Calculated properties

LaRh3 (space group C2/m), Pt_Rh (site 3 of 3), 1 in 27 by rev-vdW-DF2 → density of states N(E) averaged over approximately EF ± 0.4 eV 0.994 states/eV per atom
C2NaO2 (space group P21/c), neutral V_Na, 40-atom cell by PBEsol (remark: doubtful) → total spin moment ms of the cell 0.486 Bohr magnetons, maximum spin magnetic moment on a single atom 0.044 Bohr magnetons
MgO2 (space group Pa-3), Pd substituting for Mg, 1 in 16 by AM05 (remark: doubtful: it includes the strain energy of another functional's geometry) → ΔE_sub 5.89 eV
Sr2Nb2O7 (space group C2/m) by HSE06 → mean atomic volume 17.8 Å3/atom; vs experiment: Sr2Nb2O7 (Cmc21): volume 13.58 Å³/atom (diffraction)